Calculations on the Ho-Co-In compound HoCoIn5 [P4/mmm, no. 123] with r2SCAN meta-GGA yield a mean atomic volume of 21.8 Å^3/atom. When it is measured, the volume is 21.89 Å³/atom (diffraction).
With r2SCAN meta-GGA, we obtain for the barium platinum gallium silicide BaPt3GaSi [Cmcm, no. 63] a mean atomic volume of 22.1 Å^3/atom.
With r2SCAN meta-GGA, we obtain for Pt2PdIn [P4/mmm] a mean atomic volume of 16.1 Å^3/atom.
Calculations on Cs3Ca2Br3Cl4 [Immm] with r²SCAN+rVV10 yield a mean atomic volume of 35.6 Å^3/atom.
Calculations on Mn2MgGe4O12 [C2, no. 5] with r²SCAN+U yield a mean atomic volume of 12.0 Å^3/atom.
With r2SCAN meta-GGA, we obtain for the copper iridium sulfide CuIrS2 [R-3m, no. 166] a mean atomic volume of 18.4 Å^3/atom.
With r2SCAN meta-GGA, we obtain for ScRuSb2 [P4/nmm] a mean atomic volume of 21.1 Å^3/atom.
With r²SCAN+rVV10, we obtain for C12H12Br2CdN4O6 [Fdd2] a mean atomic volume of 11.6 Å^3/atom.
With r2SCAN meta-GGA, we obtain for the sodium americium sulfide NaAm2S3 [Immm, no. 71] a mean atomic volume of 24.0 Å^3/atom.
Calculations on W2FeNi6 [C2/m] with r2SCAN meta-GGA yield a mean atomic volume of 11.7 Å^3/atom.
Calculations on Gd2W2O9 [P-1] with r2SCAN meta-GGA yield a mean atomic volume of 12.6 Å^3/atom.
Calculations on the gallium vanadium molybdenum sulfide Ga3V8Mo4S24 [P1, no. 1] with r2SCAN meta-GGA yield a mean atomic volume of 17.7 Å^3/atom.
With r2SCAN meta-GGA, we obtain for the Mg-Pd-Ga compound Mg3Pd3Ga2 [Cmcm, no. 63] a mean atomic volume of 17.0 Å^3/atom.
With r2SCAN meta-GGA, we obtain for AcAl3B4O12 [R32, no. 155] a mean atomic volume of 9.5 Å^3/atom.
With r²SCAN+rVV10, we obtain for Tl2PoBr6 [P21/c] a mean atomic volume of 33.6 Å^3/atom.
With r2SCAN meta-GGA, we obtain for SrCu2As2 [P4/nmm] a mean atomic volume of 18.6 Å^3/atom.